With SevenNet-l3i5 (machine-learned potential), we obtain for In2S2Te [Immm, No. 71] an incompressibility of 34 GPa.
Calculations on ScMnIr4 [F-43m] with r2SCAN+rVV10 (remark: not the ground state) yield a density of states within about 0.2 eV of the Fermi energy of 0.838 states/eV per atom, a spin polarization near the Fermi level of -16.99 % and a largest single-site spin moment (m_max) of 4.269 Bohr magnetons.
Measurements on unstrained AlN (zinc blende, F-43m) find a band gap of 5.34 eV (indirect). Calculations on zinc-blende aluminium nitride (+1.5% shear strain between [110] and [001]) with DFT-PBEsol yield a theoretical E_g of 3.11 eV.
In the lab, unstrained KAuCl4 (P21/c) shows a volume of 27.61 Å³/atom (diffraction). Calculations on KAuCl4 (potassium chloroaurate) [P21/c, No. 14] (+2.4% uniaxial strain along [010]) with DFT-PBEsol yield a mean atomic volume of 28.2 Å³ per atom.